Simulation summary

According to HSE, YLiO2 (P63/mmc) has a mean atomic volume of 15 Å³ per atom. Experimentally, YLiO2 (P21/c) has a volume of 12.87 Å³/atom (diffraction). At the PET-OMAD-S+D3(BJ) (machine-learned potential) level, monoclinic S (C2/c) (at 2 GPa) (remark: doubtful: it relaxed to a cell whose proportions differ from the given one's by over 8%) shows a mean atomic volume of 20 Å³ per atom. In experiments on S (Fddd) at ambient pressure, the volume is 25.32 Å³/atom (diffraction).